Computed values

WC run on Hf2TiWSi4 [Pmmm], at 12 GPa finished: N(E) within ~0.2 eV of EF = 0.522 states/eV per atom
DFT-PBEsol run on IrCuAl6 [P-6m2], at 2.5 GPa finished: N(E) within ~0.2 eV of EF = 0.327 states/eV per atom
LAK run on bcc Fe [Im-3m], +2.4% uniaxial strain along [001] finished: N(E) within ~0.2 eV of EF = 0.599 states/eV per atom, Fermi-surface average of vF = 5.106 10⁵ m/s, spin polarization near the Fermi level = -65.71 %, maximum local spin moment = 2.669 Bohr magnetons; vs experimental value: unstrained Fe (bcc, Im-3m): ordered moment = 2.22 μB (for Fe, polarised neutron diffraction)
rev-vdW-DF2 run on SnGe [F-43m] (remark: doubtful) finished: N(E) within ~0.2 eV of EF = 0.064 states/eV per atom
DFT-PBE run on Hf3MoN2 [Amm2], uniaxially strained by +3.6% along [001], zero transverse strain finished: N(E) within ~0.2 eV of EF = 0.550 states/eV per atom, E(ε) − E(0) = 21.00 meV per atom, axial stress under uniaxial loading (tensile positive) = 12.48 GPa
DFT-PBEsol run on TiPdSi2 [P2_1/m], ε_biax = +1.2% in the (100) plane finished: N(E) within ~0.2 eV of EF = 0.338 states/eV per atom, E(ε) − E(0) = 2.173 meV per atom, mean in-plane stress (negative in compression) = 2.034 GPa
DFT-r2SCAN run on WMoGeSi3 [P4mm] finished: N(E) within ~0.2 eV of EF = 0.074 states/eV per atom
DFT (LDA) run on V2SbAsS6 [Cm], in the unit cell of V2PAsS6 finished: N(E) within ~0.2 eV of EF = 0.630 states/eV per atom, spin polarization near the Fermi level = 73.95 %, maximum local spin moment = 1.563 Bohr magnetons
WC run on rock-salt LuN, ε_biax = +0.8% in the (001) plane finished: N(E) within ~0.2 eV of EF = 0.040 states/eV per atom
LDA (VWN) run on Ni [Im-3m] finished: N(E) within ~0.2 eV of EF = 1.896 states/eV per atom, Fermi-surface average of vF = 2.414 10⁵ m/s, spin polarization near the Fermi level = -60.16 %, maximum local spin moment = 0.536 Bohr magnetons; vs experimental value: Ni (fcc, Fm-3m): ordered moment = 0.6 μB (for Ni, 0 K, neutron diffraction)
DFT-PBE run on full-Heusler FeCo2In (remark: doubtful) finished: N(E) within ~0.2 eV of EF = 0.343 states/eV per atom, spin polarization near the Fermi level = 19.25 %
TPSS run on W3Ge2Si4 [Fmm2], ε_biax = -0.8% in the (010) plane (remark: doubtful) finished: N(E) within ~0.2 eV of EF = 0.102 states/eV per atom
DFT-PBE run on Au3Fe [C2/m] finished: N(E) within ~0.2 eV of EF = 0.730 states/eV per atom, Fermi-surface average of vF = 3.827 10⁵ m/s, spin polarization near the Fermi level = -63.43 %, maximum local spin moment = 3.038 Bohr magnetons; vs experimental value: Au3Fe (alloy, Fm-3m): ordered moment = 3 μB (for Fe, SQUID magnetometry)
LAK run on CrNbCSi [R3m] finished: N(E) within ~0.2 eV of EF = 0.387 states/eV per atom, Fermi-surface average of vF = 4.846 10⁵ m/s, spin polarization near the Fermi level = -12.47 %, maximum local spin moment = 2.184 Bohr magnetons
DFT (LDA) run on TiSi [Cmmm], uniaxially strained by +2% along [100], zero transverse strain finished: N(E) within ~0.2 eV of EF = 0.527 states/eV per atom, E(ε) − E(0) = 3.629 meV per atom, axial stress under uniaxial loading (tensile positive) = 4.316 GPa
DFT-PBE run on Ca6AuGa [C2/m] finished: N(E) within ~0.2 eV of EF = 0.997 states/eV per atom
DFT-PBE run on NiSBr [Pmmn] finished: N(E) within ~0.2 eV of EF = 0.559 states/eV per atom
GFN1-xTB (tight binding) run on Si3C [R3m] (remark: doubtful: it relaxed to a cell whose proportions differ from the given one's by over 8%) finished: N(E) within ~0.2 eV of EF = 0.105 states/eV per atom
PBE+D3(BJ) run on TaMoS3Se [P3m1] finished: N(E) within ~0.2 eV of EF = 0.428 states/eV per atom
PBE+rVV10L run on zinc-blende TaC finished: N(E) within ~0.2 eV of EF = 0.359 states/eV per atom, Fermi-surface average of vF = 6.942 10⁵ m/s
DFT-PBE run on TiNbS4 [Cmmm] finished: N(E) within ~0.2 eV of EF = 0.486 states/eV per atom
DFT (LDA) run on MoPBr [P-6m2], at 1.5 GPa finished: N(E) within ~0.2 eV of EF = 0.809 states/eV per atom
DFT-PBEsol run on Ag2NiSn [Fm-3m] finished: N(E) within ~0.2 eV of EF = 0.501 states/eV per atom, Fermi-surface average of vF = 6.489 10⁵ m/s
DFT-PBE run on Au2In3Sb [R3m], ε_biax = +1% in the (0001) plane finished: N(E) within ~0.2 eV of EF = 0.368 states/eV per atom, mean in-plane stress (negative in compression) = 0.709 GPa